Calculated properties

DFT-LDA run on D023 ZrAl3 (space group I4/mmm), +2% biaxial strain in the (001) plane finished: theoretical band gap Eg = 0.00 eV; vs experiment: unstrained ZrAl3 (tetragonal, I4/mmm): band gap = 0 eV (a metal, no gap)
HSE06@PBE run on Mg2PCl (space group No. 160), (0001) in-plane biaxial strain of +1.2% finished: theoretical band gap Eg = 1.04 eV
HSE06@PBE run on wurtzite aluminium antimonide, (0001) in-plane biaxial strain of -4.5% finished: theoretical band gap Eg = 1.21 eV; vs experiment: unstrained AlSb (sphalerite, F-43m): band gap = 1.58 eV (300 K, indirect)
DFT (PBE) run on BaPbZr2O6 (space group No. 107), (001) in-plane biaxial strain of +1.6% finished: theoretical band gap Eg = 3.27 eV
DFT (PBEsol) run on SnSb2Te4 (space group No. 119) finished: theoretical band gap Eg = 0.00 eV
DFT (PBE) run on IrNi3Si4 (space group No. 6), (100) in-plane biaxial strain of +2% finished: theoretical band gap Eg = 0.00 eV
DFT (PBE) run on ordered Cs0.5K0.5F (space group No. 166), at p = 2 GPa finished: theoretical band gap Eg = 5.91 eV
rVV10 run on SrSnBr4 (space group No. 129) finished: theoretical band gap Eg = 2.29 eV
PBE+D3 run on ordered InTe0.25Se0.5S0.25 (space group No. 156), under uniaxial strain of -3.6% in the [1-100] direction (remark: doubtful: the gap is so narrow that the bands may be crossed or inverted) finished: theoretical band gap Eg = 0.03 eV
WC run on AlLuO3 (space group No. 156) finished: theoretical band gap Eg = 2.63 eV
DFT (PBE) run on Hf5CN4 (space group C2/m), -0.5% uniaxial strain along [010] finished: theoretical band gap Eg = 0.00 eV
PBE0@PBE run on Y2O2Te (space group I4/mmm) finished: theoretical band gap Eg = 2.40 eV
AM05 run on K2LiOs2O6 (space group R-3) finished: theoretical band gap Eg = 0.00 eV
DFT-LDA run on CrTiCN (space group No. 123), under uniaxial strain of -3% in the [100] direction (remark: not the ground state) finished: theoretical band gap Eg = 0.00 eV
HSEsol run on YCN (space group No. 12) finished: theoretical band gap Eg = 1.57 eV
DFT (PBEsol) run on CuAlCr4S8 (space group No. 216), (111) in-plane biaxial strain of +2% finished: theoretical band gap Eg = 0.00 eV
GFN1-xTB (tight binding) run on Ge3Si2C (space group No. 156), (11-20) in-plane biaxial strain of -1% finished: theoretical band gap Eg = 0.00 eV
DFT (PBEsol) run on Pb2Si6C7Ge (space group No. 156) finished: theoretical band gap Eg = 0.00 eV
r2SCAN meta-GGA run on Fe3NiB2 (space group No. 63), (001) in-plane biaxial strain of -2% finished: theoretical band gap Eg = 0.00 eV
r2SCAN+rVV10 run on As3Ga3N4Sb2 (space group P3m1), at 3 GPa finished: theoretical band gap Eg = 0.00 eV
DFT (PBE) run on SnSb2S2Te2, 2D sheet finished: theoretical band gap Eg = 0.44 eV
HSEsol run on MgZn2O3 (space group P-3m1) finished: theoretical band gap Eg = 3.40 eV; vs experiment: MgZn2O3 (alloy, P63mc): band gap = 3.99 eV (film, optical transmission)
r2SCAN meta-GGA run on LaRh3Si2 (space group No. 191) finished: theoretical band gap Eg = 0.00 eV; vs experiment: LaRh3Si2 (Imma): band gap = 0 eV (a metal, no gap)
rev-vdW-DF2 run on Ge2SbGaTe5 (space group No. 156), (0001) in-plane biaxial strain of +0.5% finished: theoretical band gap Eg = 0.00 eV